Computed values

CsMg2Cu2As3 in Pmmm, at 0.5 GPa | AM05 | density of states within about 0.2 eV of the Fermi level 0.483 states/eV per atom
MgCd2Te3 in Imm2 | PBEsol | energy of formation -0.52 eV/atom
Ba2Fe2O5 in P4/mmm, collinear uudd ordering | HSE06 | net moment 0.00 μB/atom
TiNbGe2Si2 in C2, uniaxial ε_[010] = -2.4%, ε⊥ = 0 | PET-OMAD-S (machine-learned potential) | energy relative to the unstrained cell 7.319 meV/atom | uniaxial stress, positive in tension -6.748 GPa
Co2FeAl in Fm-3m | HSE06 | density of states within about 0.2 eV of the Fermi level 0.207 states/eV per atom | spin polarisation near the Fermi level 30.17 % | largest spin moment on one atom 3.062 μB; vs experiment: CoFe0.5Al0.5 (Pm-3m): ordered moment = 2.68 μB (film, 10 nm, for Fe, 300 K, XMCD sum rules)
NdPd2Sn2 in I4/mmm, -1% [100] uniaxial strain | MACE-MPA-0 (machine-learned potential) | volume 23.0 Å³/atom
W3SeS in Cmcm, in the Nb3SeS lattice | rev-vdW-DF2 (remark: doubtful) | density of states within about 0.2 eV of the Fermi level 0.993 states/eV per atom
SnIn2Se4 in R-3m, R-3m order with 20% unlike pairs | r2SCAN+rVV10 | volume 25.8 Å³/atom